Task: estimate the rigid-ion Morse (force field) result for Ba2 O6 Sn1 Ti1 (#225).
Answer: Voigt–Reuss–Hill shear modulus 88.36 GPa, VRH-averaged elastic modulus E 223.6 GPa, C11 240.0 GPa, C12 117.9 GPa and C44 113.2 GPa

Task: estimate the PET-OMAD-S+D3(BJ) (machine-learned potential) result for Hf1 S1 Se1 (#156).
Answer: Voigt–Reuss–Hill shear modulus 32.42 GPa, VRH-averaged elastic modulus E 78.32 GPa, C11 126.1 GPa, C12 25.44 GPa, C13 16.12 GPa and C33 60.93 GPa

Q: What does MACE-MPA-0 (machine-learned potential) give for Au1 In2 Sb2 (#41)?
A: The Voigt–Reuss–Hill shear modulus is 9.95 GPa and the VRH-averaged elastic modulus E is 27.88 GPa.

Measurements on InAs (F-43m) find a shear modulus of 29.5 GPa (isotropic average of measured elastic constants) and a Young's modulus of 76 GPa (polycrystal).
Task: estimate the GFN1-xTB (tight binding) result for 2H-InAs.
Answer: Voigt–Reuss–Hill shear modulus 14.65 GPa, VRH-averaged elastic modulus E 40.25 GPa, C11 73.58 GPa, C12 44.42 GPa, C13 37.84 GPa and C33 90.76 GPa

Task: estimate the PET-OMat-S (machine-learned potential) result for Cd1 Li3 (#225).
Answer: Voigt–Reuss–Hill shear modulus 7.43 GPa, VRH-averaged elastic modulus E 20.03 GPa, C11 24.71 GPa, C12 20.69 GPa, C44 16.35 GPa and polycrystalline Poisson's ratio ν (Hill average) 0.348

Q: What does rigid-ion Morse (force field) give for Al4 Mg1 O8 Zn1 (#8)?
A: The Voigt–Reuss–Hill shear modulus is 38.18 GPa, the VRH-averaged elastic modulus E is 108.1 GPa, the polycrystalline Poisson's ratio ν (Hill average) is 0.416, the speed of sound (longitudinal, polycrystalline) is 8.116 km/s, the shear sound speed (polycrystalline) is 3.078 km/s and the elastic Debye temperature θ_D is 489.4 K.

Q: What does MACE-MPA-0+D3(BJ) (machine-learned potential) give for Cd1 Mg1 O3 Zn1 (#8)?
A: The Voigt–Reuss–Hill shear modulus is 30.88 GPa and the VRH-averaged elastic modulus E is 84.75 GPa.

Q: What does MACE-MPA-0 (machine-learned potential) give for Ag1 C1 Li1 O3 (#6)?
A: The Voigt–Reuss–Hill shear modulus is 10.35 GPa and the VRH-averaged elastic modulus E is 28.16 GPa.

In the lab, TaN (ε, P-62m) shows a Young's modulus of 575.65 GPa (293 K).
Task: estimate the PET-OMAD-S (machine-learned potential) result for delta-TaN (#225).
Answer: Voigt–Reuss–Hill shear modulus 152.6 GPa, VRH-averaged elastic modulus E 402.9 GPa, C11 729.1 GPa, C12 195.8 GPa, C44 103.1 GPa and polycrystalline Poisson's ratio ν (Hill average) 0.320

Experiment gives unstrained GaAs (F-43m) a shear modulus of 48.7 GPa and a Young's modulus of 117 GPa.
Q: What does PBE+D3 give for WZ GaAs (with the lattice vectors of AlAs)?
A: The Voigt–Reuss–Hill shear modulus is 40.47 GPa, the VRH-averaged elastic modulus E is 102.1 GPa, the C11 is 130.0 GPa, the C12 is 48.27 GPa and the C13 is 31.80 GPa.

Q: What does MACE-MPA-0 (machine-learned potential) give for Hf1 O9 Pb3 Sn1 Zr1 (#156)?
A: The Voigt–Reuss–Hill shear modulus is 58.58 GPa, the VRH-averaged elastic modulus E is 151.8 GPa, the C11 is 225.9 GPa, the C12 is 91.47 GPa, the C13 is 73.73 GPa and the C33 is 190.3 GPa.

Q: What does PET-MAD-S 1.6 (machine-learned potential) give for Ag2 Ga1 Sn1 (#187)?
A: The Voigt–Reuss–Hill shear modulus is 7.43 GPa, the VRH-averaged elastic modulus E is 21.47 GPa, the C11 is 79.38 GPa, the C12 is 58.79 GPa, the C13 is 56.49 GPa and the C33 is 94.38 GPa.

Task: estimate the PET-OMat-S (machine-learned potential) result for Ag3 Cu2 Ga1 Ni2 (#47).
Answer: Voigt–Reuss–Hill shear modulus 39.11 GPa, VRH-averaged elastic modulus E 106.2 GPa, polycrystalline Poisson's ratio ν (Hill average) 0.358, speed of sound (longitudinal, polycrystalline) 4.331 km/s, shear sound speed (polycrystalline) 2.038 km/s and elastic Debye temperature θ_D 282.9 K

Q: What does PBEsol give for Ag1 Cu7 O4 (#166)?
A: The Voigt–Reuss–Hill shear modulus is 4.63 GPa, the VRH-averaged elastic modulus E is 13.69 GPa, the C11 is 143.4 GPa, the C12 is 133.2 GPa and the C13 is 113.5 GPa.

Task: estimate the PBEsol result for Ba1 O6 Sn1 Sr1 Ti1 (#216).
Answer: Voigt–Reuss–Hill shear modulus 101.5 GPa, VRH-averaged elastic modulus E 253.3 GPa, C11 304.8 GPa, C12 98.30 GPa and C44 100.4 GPa

Q: What does PET-MAD-S 1.6 (machine-learned potential) give for Al1 Cu1 Ru1 (#216)?
A: The Voigt–Reuss–Hill shear modulus is 6.38 GPa, the VRH-averaged elastic modulus E is 18.88 GPa, the C11 is 160.1 GPa, the C12 is 149.7 GPa, the C44 is 7.29 GPa and the polycrystalline Poisson's ratio ν (Hill average) is 0.479.